Simulation summary

O3-NaCoO2 (R-3m), -0.5% uniaxial strain along [1-100]; PBEsol; cell length a 2.881 Å; unit-cell edge length c 15.40 Å; ρ 5.112 g/cc; mean nearest-neighbour distance 2.018 Å; shortest Co–neighbor distance in the first coordination shell 1.921 Å; longest Co bond length in the first coordination shell 1.925 Å [lab value: unstrained NaCoO2 (O3 three-layer trigonal, R-3m): a = 2.889, c = 15.609 Å (single crystal, hexagonal setting, single-crystal diffraction)]
Mg2PbBe2Te5 (R3m); HSE06; calculated minimum direct energy gap 1.785 eV
La2FeGaC (P4/mmm); vdW-DF2; density of states N(E) averaged over approximately E_F ± 0.2 eV 0.777 states/eV per atom; degree of spin polarisation around E_F -7.15 %; largest on-site spin moment 1.016 μB
PbSrSTe (R3m); PET-MAD-S 1.6+D3(BJ) (machine-learned potential) (remark: without LO-TO splitting); top zone-centre optical mode 188 cm^-1